Computed values

Crystal, Space group, System, Method, Remark, Result, expt.
carobbiite (potassium fluoride), -, (001) in-plane biaxial strain of -1%, PBEsol+D3(BJ), -, energy relative to the unstrained structure 1.164 meV/atom; average of the two in-plane principal stresses (tension taken as positive) -1.059 GPa, -
Au2S, Pn-3m, +1% biaxial strain in the (001) plane, PBEsol+D3, -, average volume per atom 23 Å^3/atom, unstrained Au2S (Pn-3m): volume = 21.09 Å³/atom (diffraction)
RhIrAl2 intermetallic, No. 123, -, DFT-r2SCAN, -, average volume per atom 13 Å^3/atom, -
β-tin telluride, -, -, PET-OMAD-S (machine-learned potential), -, shear modulus (VRH average) 21.67 GPa; polycrystalline Young's modulus (Hill) 55.76 GPa; stiffness matrix element C11 123.2 GPa; stiffness matrix element C12 3.70 GPa; stiffness matrix element C44 9.21 GPa; ν_H 0.286, "shear modulus = 19.7 GPa (ultrasonic pulse echo), Young's modulus = 51.2 GPa (ultrasonic pulse echo), C11 = 109.3 GPa (298 K), C12 = 2.1 GPa (298 K), C44 = 11.72 GPa (298 K), Poisson's ratio = 0.267 (isotropic average of measured elastic constants)"
Ti2InB, P63/mmc, -, MACE-MPA-0 (machine-learned potential), without LO-TO splitting, ω_max(Γ) 438 cm⁻¹, -
palladium (Pd), No. 225, under an applied pressure of 6 GPa, DFT-r2SCAN, -, density of states within about 0.2 eV of the Fermi energy 1.994 states/eV per atom; Fermi-surface average of v_F 2.989 10⁵ m/s; intraband plasma frequency ω_p (isotropic average) 7.513 eV; ρ × λ (directional average) 4.352 10⁻¹⁶ Ω m², Pd (Fm-3m) at ambient pressure: plasma energy = 5.5 eV
AlB2-type ScB2, P6/mmm, -, DFT-PBEsol, -, softest optical mode frequency at q = 0 (negative if unstable) 426.2 cm⁻¹; 300 K lattice-scattering resistivity in the basal plane 7.469 uOhm cm; phonon-limited resistivity along the c axis at 300 K 8.680 uOhm cm; electron-phonon coupling parameter 0.302; conduction-electron mean free path at 300 K 13.79 nm, "resistivity = 55 μΩ cm (293 K, approximate, read from a figure), resistivity = 15 μΩ cm (295 K)"
Ti2NbCN2, No. 156, -, DFT-PBEsol, -, density of states within about 0.2 eV of the Fermi energy 0.362 states/eV per atom; shear modulus (VRH average) 195.1 GPa; polycrystalline Young's modulus (Hill) 481.1 GPa; stiffness matrix element C12 160.2 GPa; stiffness matrix element C13 190.9 GPa; stiffness matrix element C33 515.8 GPa, -